First-principles data

C8H18N4O6 (P21/c, no. 14) by r²SCAN + SOC → r²SCAN bandgap including SOC 3.43 eV
SrPdScSe3 (strontium palladium scandium selenide) (Cmcm, no. 63) by r²SCAN → zz component of the Sr electric-field-gradient tensor in its principal axis system 0.87 ×10²¹ V/m², quadrupole asymmetry parameter for strontium 0.52, magnitude of CQ(Sr) 6.42 MHz, highest pure quadrupole resonance frequency of strontium 1.05 MHz, zz component of the Sc electric-field-gradient tensor in its principal axis system 1.08 ×10²¹ V/m², quadrupole asymmetry parameter for scandium 0.61
Fe5Ni2 (I4/mmm) by r²SCAN → Fe 3d electron count per atom (filled states) 6.7, barycentre of the filled part of the Fe 3d band referenced to the Fermi energy -2.62 eV, Ni 3d electron count per atom (filled states) 8.8, barycentre of the filled part of the Ni 3d band referenced to the Fermi energy -2.42 eV
Hf3Pd4Bi2Sb2 (hafnium palladium bismuth antimonide) (I-42m, no. 121) by r²SCAN → Hf 5d electron count per atom (filled states) 2.9, hafnium 5d band centre (filled states only, valence band top at zero) -2.66 eV, Pd 4d electron count per atom (filled states) 9.2, palladium 4d band centre (filled states only, valence band top at zero) -4.04 eV, Bi 6s electron count per atom (filled states) 1.7, bismuth 6s band centre (filled states only, valence band top at zero) -11.32 eV
Sc-Au compound Sc2Au (Pnma, no. 62) by r²SCAN → Sc 3d electron count per atom (filled states) 1.9, barycentre of the filled part of the Sc 3d band referenced to the Fermi energy -1.57 eV, Au 5d electron count per atom (filled states) 9.5, barycentre of the filled part of the Au 5d band referenced to the Fermi energy -5.31 eV
MgPt5Ge (P4/mmm) by r²SCAN → ħω_p 5.14 eV, r.m.s. Fermi speed 5.19 ×10⁵ m/s, ρ0λ product 10.9 ×10⁻¹⁶ Ω m², smallest intraband plasma frequency 4.75 eV, largest intraband plasma frequency 5.33 eV, ρλ product along the best axis 10.5 ×10⁻¹⁶ Ω m²
Cu-Hf-Sn compound Cu2HfSn (P63/mmc, no. 194) by r²SCAN → N(EF) 0.20 per eV per atom
Y2FeO5 (Pnma) by r²SCAN+U → d(log moment)/d(log volume) 0.26, bulk modulus (K) 149 GPa
KTlUO4 (potassium thallium uranium oxide) (I4mm, no. 107) by r²SCAN shifted to the HSE06 gap + SOC → direct absorption onset at α = 1 μm⁻¹ 3.68 eV, theoretical excess of the optical onset over the energy gap 0.54 eV, direct absorption onset at α = 10 μm⁻¹ 4.38 eV, direct absorption coefficient at 589 nm 0.00 per μm, limiting efficiency of a 0.5-micrometre-thick solar cell based on the direct absorption spectrum 0.6 %
Li2Sc(HPO4)(PO4) (P21) by r²SCAN → theoretical Eg^dir 5.50 eV
LiEuAsS3 (P21/c, no. 14) by r²SCAN → mean atomic volume 21.6 Å3/atom [measured: volume 21.55 Å³/atom (100 K, diffraction)]
ScNb3Sn2C2 (scandium niobium tin carbide) (P3m1, no. 156) by r²SCAN → Sc 3d electron count per atom (filled states) 1.9, barycentre of the filled part of the Sc 3d band referenced to the Fermi energy -2.65 eV, Nb 4d electron count per atom (filled states) 4.1, barycentre of the filled part of the Nb 4d band referenced to the Fermi energy -3.20 eV, Sn 5s electron count per atom (filled states) 1.4, barycentre of the filled part of the Sn 5s band referenced to the Fermi energy -7.85 eV
PdSnAs (palladium tin arsenide) (F-43m, no. 216) by r²SCAN → formation enthalpy -0.21 eV per atom
RbFeF4 (rubidium iron fluoride) (P4/mmm, no. 123) by HSE → theoretical band-gap energy 4.92 eV
Pd-Cu-Au compound Pd5Cu5Au2 (C2/m, no. 12) by r²SCAN → bare conduction-electron plasma energy Ep 5.47 eV, lowest of the three principal unscreened plasma energies 5.01 eV, quasi-static Q_LSPR (−ε1/ε2) at 633 nm 0.51, solar absorptance αs (opaque) 34 %, luminous transmittance T_lum for a 10 nm thin film 28 %, hyperbolic bandwidth 0.00 eV
Ti-Mo-Ni compound Ti6Mo5Ni (Cmmm, no. 65) by r²SCAN → real permittivity ε′ at 633 nm -6.1, dielectric loss factor ε″ at 633 nm wavelength 18